First-principles data

ordered Sn₀.₅Ge₀.₅SSe, Ga(Ge) in a sheet, 16.7% Ga doping
functional: GGA-PBEsol
remark: doubtful
work function: 6.10 eV

hcp hafnium metal (10-10), 8.2 Å thick film
functional: revPBE
remark: doubtful: it includes the strain energy of another functional's geometry
surface energy: 1.77 J/m²

InGaAlAs3 [Imm2], neutral Al vacancy, 30-atom cell, from the pure elements
functional: WC
remark: doubtful: it includes the strain energy of another functional's geometry
defect formation energy: 3.71 eV

LaRu₃Si₂ [P6/mmm, No. 191], Sb(Si), 25% Sb doping
functional: SCAN
remark: doubtful: the average over energy may be far from the value at the Fermi level itself, and can even change the other way
density of states within about 0.4 eV of the Fermi level: 0.763 states/eV per atom

SrSnP [P4/nmm], (100) surface, 10.8 Å film
functional: r²SCAN
work function: 3.57 eV

aluminum orthotantalate (0 0 1) [P2/c, No. 13], 4.9 Å thick film
functional: HSE06@PBE
electron affinity: 3.38 eV

Ru₂Cu₃Al₅ [P4/mmm, No. 123]
functional: vdW-DF2
remark: doubtful
density of states within about 0.4 eV of the Fermi level: 0.315 states/eV per atom

Be2SiGeAs4 [I-4], Ga substituting for Si, 1 in 5
functional: MACE-MPA-0 (machine-learned potential)
substitution energy: -0.05 eV

ordered Al₀.₅In₀.₅P [P-4m2, No. 115]
functional: MS2
theoretical band gap: 1.89 eV
measured: Al0.5In0.5P (alloy, F-43m): smallest direct gap = 2.61 eV (film, 6e+17 carriers per cm³, p-type cladding layer in laser structure, photoreflectance)

PdPtHgTe3 [C2/m]
functional: GGA-PBEsol
density of states within about 0.4 eV of the Fermi level: 0.294 states/eV per atom
energy of mixing from Pt2HgTe3 and Pd2HgTe3 in the P-3m1 structure: 2.837 meV/atom

VSeS [P-6m2], neutral S vacancy (site 1 of 2), 36-atom cell
functional: PBE+D3(BJ)
mean outward shift of the defect site's first shell of neighbours: 0.431 Å
largest shift of a host atom: 1.206 Å

caesium silver indium chloride double perovskite [Fm-3m, No. 225], neutral V(Cl), 30-atom supercell, elemental reference states
functional: PET-OMat-S (machine-learned potential)
defect formation energy: 2.29 eV

chromic fluoride [R-3c, No. 167], Zn(Cr), substitution level 1/8
functional: PBEsol+U
net spin moment of the cell: 20 μB
largest spin moment on one atom: 2.874 μB

TaWSe₄ [C2/m, No. 12], two-dimensional structure, 1-layer slab
functional: r²SCAN+D3(BJ)-ATM
theoretical band gap: 0.00 eV

LiGaS2 [Pmn21]
functional: GGA-PBEsol
mean electron mass: 0.30 electron masses

wolframite-type nickel tungsten oxide
functional: PET-OMat-S (machine-learned potential)
volume: 11.2 Å³ per atom
measured: volume = 10.65 Å³/atom (diffraction)

B1 sodium iodide (1 1 0), 4.5 Å thick film
functional: HSEsol
electron affinity: 2.11 eV
measured: NaI (Fm-3m): electron affinity = 1.5 eV

BaSn₅, thin film exposing the (11-20) face, around 8 angstroms thick, outermost tin swapped out for lead
functional: GGA-PBEsol
mean distance to the nearest neighbour: 3.190 Å
height between the outermost atoms: 5.573 Å
distance from a replaced site to the nearest atom of the rest of the film: 3.150 Å

Ga₁₂SbTe₈Se₃ [P3, No. 143], distant pair
functional: r²SCAN+D4
remark: doubtful
net spin moment of the cell: 0.250 μB
largest spin moment on one atom: 0.025 μB

YAuGe (11-20) [P6₃mc, No. 186], 4.5 Å thick film
functional: GGA-PBE
surface energy: 1.13 J/m²

aluminium nitride (10-10), 10.8 Å thick film
functional: GGA-PBEsol
electron affinity: 3.10 eV
measured: AlN (P63mc): electron affinity = 1.9 eV

K₂SbNbO₆ [P4/mmm, No. 123], W(Nb), substitution level 1/4
functional: PET-MAD-S 1.6 (machine-learned potential)
substitution energy: 1.83 eV

muriate of potash
functional: HSE06@PBE
theoretical band gap: 6.48 eV
measured: band gap = 8.4 eV (rocksalt)

FeCoB₂ (1 0 0) [Pmn2₁, No. 31], 6.0 Å thick film
functional: GGA-PBEsol
density of states within about 0.2 eV of the Fermi level: 0.647 states/eV per atom
spin polarisation near the Fermi level: -61.23 %
largest spin moment on one atom: 1.817 μB

ordered InAs₀.₈Sb₀.₂ [R3m, No. 160]
functional: PET-OMAD-S+D3(BJ) (machine-learned potential)
energy of formation: -0.09 eV per atom

ordered ZnSn₀.₅Si₀.₅O₃ [R3, No. 146]
functional: SCAN
hole mass (harmonic mean over directions): 2.119 m_e

PtHg₂GaPb₂ (11-20) [R-3m, No. 166], 7.1 Å thick film
functional: r²SCAN
remark: doubtful
density of states within about 0.2 eV of the Fermi level: 0.356 states/eV per atom

RuIr (11-20) [P-6m2, No. 187], 5.4 Å thick film
functional: PET-OMat-S (machine-learned potential)
surface energy: 3.14 J/m²

Na₂MnCl₄ [Pbam, No. 55], neutral V(Cl) (5-fold site), simulation box of 28 atoms
functional: AM05
theoretical widest gap near the Fermi level: 1.767 eV
theoretical gap between filled and empty levels: 0.000 eV

trigonal tellurium (0001), 11.9 Å thick film
functional: HSE
ionization potential: 5.32 eV
measured: Te (P3121): ionisation energy = 4.9 eV (sum of gap and electron affinity)

boron nitride [Fmm2, No. 42], two-dimensional structure, 4 layers thick
functional: rev-vdW-DF2
electron affinity: 2.20 eV
measured: BN (cubic, F-43m): electron affinity = -0.3 eV

Ga3Al2As2Sb3 [Cm], (010) surface, 8.4 Å film
functional: MACE-MPA-0 (machine-learned potential)
surface energy: 0.47 J/m²